Simulation summary

| Crystal | Symmetry | lab value | Theory | Remark | Result |
|---|---|---|---|---|---|
| CrFe11Si4 | #99 | - | DFT (r2SCAN) | the magnetic order is undecided | largest atomic moment 2.80 μB; magnetisation 0.00 T; size of the spin polarisation at Fermi level 0.00 %; lead of parallel spins over the best other order -9.9 meV per magnetic atom |
| GdIr3B2 | P6/mmm | - | DFT (r2SCAN) | the magnetic order is undecided | largest atomic moment 7.19 μB; magnetisation 1.06 T; size of the spin polarisation at Fermi level 11 %; lead of parallel spins over the best other order 2 meV per magnetic atom |
| Fe3CoGa | #166 | - | DFT (r2SCAN) | - | largest atomic moment 2.94 μB; magnetisation 1.82 T; size of the spin polarisation at Fermi level 42 %; lead of parallel spins over the best other order 88 meV per magnetic atom |
| Bi2IrO6 | #136 | - | DFT (r2SCAN) | - | largest atomic moment 0.60 μB; magnetisation 0.00 T; size of the spin polarisation at Fermi level 0.00 %; lead of parallel spins over the best other order -20 meV per magnetic atom |
| MoOF3 | P21/c | - | DFT (r2SCAN) | the magnetic order is undecided | largest atomic moment 0.41 μB; magnetisation 0.17 T; lead of parallel spins over the best other order 0.0 meV per magnetic atom |
| CrTiTaO6 | #113 | - | r2SCAN+U | the magnetic order is undecided | largest atomic moment 2.44 μB; magnetisation 0.36 T; lead of parallel spins over the best other order 0.0 meV per magnetic atom |
| Fe3GeTe2 | #194 | ordered moment 1.625 μB (for Fe, saturation moment per Fe at 0 K), saturation moment per atom 0.7391 μB (2 K, vibrating-sample magnetometry) | DFT (r2SCAN) | the magnetic order is undecided | largest atomic moment 2.80 μB; magnetisation 0.68 T; size of the spin polarisation at Fermi level 29 %; lead of parallel spins over the best other order 4 meV per magnetic atom |
| Mn5CrO8 | #12 | - | DFT (r2SCAN) | - | largest atomic moment 3.90 μB; magnetisation 0.08 T; lead of parallel spins over the best other order -64 meV per magnetic atom |